{"compound": "rhombohedral AgBiSe2", "space_group": "R-3m, No. 166", "method": "PBEsol", "formation energy [eV per atom]": -0.25, "expt.": "AgBiSe2 (P-3m1): formation enthalpy = -94.1 kJ/mol (298 K, EMF)"}
{"compound": "Cs3LuO8V2", "space_group": "P-3m1, No. 164", "method": "PBE+U", "formation energy [eV per atom]": -2.73}
{"compound": "FeMnPt2", "space_group": "P4/mmm, No. 123", "method": "PBEsol", "formation energy [eV per atom]": -0.29}
{"compound": "GeSi3Sn2", "space_group": "P3m1, No. 156", "method": "PBEsol", "remark": "doubtful: it includes the strain energy of another functional's geometry", "formation energy [eV per atom]": 0.16}
{"compound": "HfNbTi2O8", "space_group": "Pmmm", "method": "r2SCAN", "formation energy [eV per atom]": -3.34}
{"compound": "BLiO4Pb", "space_group": "I-4, No. 82", "method": "SevenNet-0 (machine-learned potential)", "formation energy [eV per atom]": -1.68}
{"compound": "NbSe2TaTe2", "space_group": "P3m1, No. 156", "method": "MACE-MPA-0 (machine-learned potential)", "remark": "doubtful: it includes the strain energy of another functional's geometry", "formation energy [eV per atom]": -0.62}
{"compound": "Al2C4Hf3Ta3", "space_group": "P3m1, No. 156", "method": "PBEsol", "formation energy [eV per atom]": -0.74}
{"compound": "PtZn", "space_group": "P63/mmc, No. 194", "method": "LDA", "formation energy [eV per atom]": -0.10}
{"compound": "Mo6C5", "space_group": "C2/m", "method": "LAK", "remark": "doubtful: it includes the strain energy of another functional's geometry", "formation energy [eV per atom]": 0.05}
{"compound": "GeO4Ti", "space_group": "Cmmm, No. 65", "method": "SCAN", "remark": "doubtful: it includes the strain energy of another functional's geometry", "formation energy [eV per atom]": -2.62}
{"compound": "AlCu2GaO4", "space_group": "Imm2, No. 44", "method": "r2SCAN", "formation energy [eV per atom]": -1.93}
{"compound": "FeTaS4", "space_group": "P-6m2", "method": "SCAN", "remark": "doubtful: it includes the strain energy of another functional's geometry", "formation energy [eV per atom]": -0.73}
{"compound": "As4BIn5PSb", "space_group": "Pm, No. 6", "method": "SCAN", "remark": "doubtful: it includes the strain energy of another functional's geometry", "formation energy [eV per atom]": -0.06}
{"compound": "α-FeLiO4P", "method": "rev-vdW-DF2", "remark": "not the ground state; doubtful: it includes the strain energy of another functional's geometry", "formation energy [eV per atom]": -2.07, "expt.": "formation enthalpy = -1616 kJ/mol (high-temperature drop calorimetry)"}
{"compound": "GeSn7", "space_group": "P-43m, No. 215", "method": "PW91", "formation energy [eV per atom]": 0.02}